DFT results

As measured, SnCu (P63/mmc) has a volume of 19.33 Å³/atom (diffraction). When NiAs-type SnCu is calculated with PET-OMAD-S (machine-learned potential), the mean atomic volume is 18.2 A^3/atom.
When SiGeCO6 (space group P2, monoclinic) is calculated with PBEsol (remark: doubtful: it includes the strain energy of another functional's geometry), the E_form is -1.69 eV/atom.
We ran PBEsol on Si substituting for As (6-fold site) in NbAs2 (space group C2/m) (8.33% Si) and found that its unit cell dimension a is 9.339 angstrom, its lattice parameter b is 3.319 angstrom, its length of lattice vector c is 7.783 angstrom, its average nearest-neighbor distance at the 6-coordinate dopant site is 2.635 angstrom and its change in average atomic volume is -0.718 %.
We ran PBE+D3(BJ) on Te substituting for I in rock-salt RbI (space group Fm-3m) (1 in 16) and found that its net magnetic moment of the simulation cell (spin only) is 0.996 μ_B and its max. atomic spin moment m_s is 0.416 μ_B.
We ran PET-OMAD-S+D3(BJ) (machine-learned potential) on HfSn2S4Se2 (space group Cm) and found that its lowest q = 0 optical phonon frequency ν_opt (minus sign if imaginary) is 48.74 1/cm.
When the (010) surface of palladium nickel silicide PdNi3Si4 (space group P21/m, monoclinic) (film thickness 6.8 Å) is calculated with PET-OMat-S (machine-learned potential), the surface energy per unit area is 1.51 J/m2.
When a neutral Si monovacancy (next to 4 Si) in ordered Ge0.25Si0.75 (space group P2/m, monoclinic) (Si-rich environment, 32 atoms per supercell) is calculated with PBE (remark: doubtful: it includes the strain energy of another functional's geometry), the formation enthalpy is 2.43 eV.
When the palladium nickel silicide PdNiSi2 (space group Pmn21, orthorhombic) is calculated with PBEsol, the DOS near E_F (about ±0.4 eV) is 0.287 states/eV per atom.
We ran PBEsol on the neutral H interstitial in Na2Cu2TeO6 (space group C2/m, monoclinic) (33-atom supercell) and found that its largest atomic shift in the host crystal is 0.540 angstrom.
When the (100) surface of Zn3STe2 (space group I-4m2) (4.2 Å film) is calculated with SevenNet-l3i5 (machine-learned potential), the surface energy per unit area is 0.18 J/m2.
We ran PBE on a neutral Mo-on-Re antisite in rhenium molybdenum oxide Re2MoO9 (space group Cmmm, orthorhombic) (24-atom supercell) and found that its DOS near E_F (about ±0.4 eV) is 0.216 states/eV per atom.
We ran PBEsol on A15 Nb3Ga (space group Pm-3n, cubic) and found that its DOS near E_F (about ±0.4 eV) is 1.281 states/eV per atom.
When Zn incorporated on the In sublattice in ordered In0.5Al0.5N (space group R3m, rhombohedral) (site fraction 1/7) is calculated with PBEsol, the substitution energy is 0.81 eV.
When the (110) surface of chalcopyrite CuAlTe2 (film thickness 6.4 Å) is calculated with PBE+D4, the conduction band minimum below the vacuum level is 4.90 eV.
When the lanthanum yttrium gallium oxide LaYGa2O6 (space group I-42m, tetragonal) is calculated with PBE (remark: doubtful), the hole conductivity effective mass (directional harmonic mean) is 0.957 m0.
We ran SevenNet-0 (machine-learned potential) on Ge incorporated on the B sublattice in AlBSb2 (space group P-4m2, tetragonal) (site fraction 1/8) and found that its substitution energy is -0.69 eV.
When the (10-10) surface of CaLiAs (space group P-62m) (6.2 Å film) is calculated with PBE, the theoretical bandgap energy is 0.56 eV.
We ran r2SCAN+rVV10 on a thin (11-20)-oriented layer of ordered Hg0.4Zn0.6S (≈8-Å-thick layer with the outermost S substituted by Se, indices in the ordered crystal's lattice basis) and found that its VBM depth below vacuum is 6.02 eV.
When ordered Zn0.5Cd0.5CO3 (space group R-3, rhombohedral) is calculated with mBJ, the theoretical bandgap energy is 5.84 eV.
Experimentally, AlSb (F-43m) has a volume of 28.86 Å³/atom (diffraction). When the aluminum antimonide AlSb is calculated with rSCAN, the mean atomic volume is 29.5 A^3/atom.
When the (10-10) surface of Mn-Ni-In-Ga compound Mn3Ni6InGa2 (space group P-3m1, trigonal) (film thickness 7.2 Å) is calculated with PBE, the work function φ is 4.40 eV.
When N incorporated on the O sublattice (site 2 of 3) in manganese aluminum oxide MnAlO3 (space group P-1, triclinic) (site fraction 1/18) is calculated with r2SCAN, the net magnetic moment of the simulation cell (spin only) is 1 μ_B and the max. atomic spin moment m_s is 3.222 μ_B.
In experiments on SiS2 (Ibam), the density is 2020 kg/m³ (298 K). When tetragonal SiS2 (space group I-42d, tetragonal) is calculated with PBE, the mass per unit volume is 2.197 g/cc, the average nearest-neighbour interatomic distance is 2.158 angstrom and the mean bond length at the Si site for 4-fold coordination is 2.158 angstrom.
We ran PBEsol on the (110) surface of MgZnO2 (space group P4/mmm) (10.6 Å film) and found that its average nearest-neighbour interatomic distance is 2.111 angstrom, its distance between the top and bottom atomic planes of the slab is 8.607 angstrom and its minimum interatomic distance is 2.094 angstrom.
We ran r2SCAN on Sn3Ge3Se2STe3 (space group Cm, monoclinic) (remark: doubtful) and found that its hole conductivity effective mass (directional harmonic mean) is 0.152 m0.
When a 2D form of bismuth telluride Bi2Te3 (space group R-3m, rhombohedral) (1 ML) is calculated with LDA, the cleavage energy is 0.39 J/m2.
We ran AM05 on the (10-10) surface of aluminum gallium arsenide Al5GaAs6 (space group P31m, trigonal) (film thickness 18.2 Å) and found that its theoretical smallest direct gap is 1.634 eV.
When CrSi2 (P6222) is measured, the smallest direct gap is 0.67 eV (optical absorption). When hexagonal CrSi2 is calculated with HSE06, the theoretical smallest direct gap is 1.599 eV.
When a neutral S monovacancy (site 4 of 7) in NbW3S7Se (space group P3m1, trigonal) (36-atom supercell) is calculated with PBE+D3(BJ), the DOS near E_F (about ±0.4 eV) is 0.195 states/eV per atom.
We ran rev-vdW-DF2 on a 2D form of titanium molybdenum telluride TiMoTe4 (space group C2/m, monoclinic) (1 ML) and found that its E_form is -0.29 eV/atom.
When the (100) surface of gamma-TaNO (film thickness 18.6 Å) is calculated with PET-OMat-S (machine-learned potential), the surface energy per unit area is 1.04 J/m2.
When the (100) surface of yttrium scandium nitride YSc5N6 (space group C2/m, monoclinic) (film thickness 4.9 Å) is calculated with LDA (remark: doubtful: it includes the strain energy of another functional's geometry), the surface energy per unit area is 3.47 J/m2.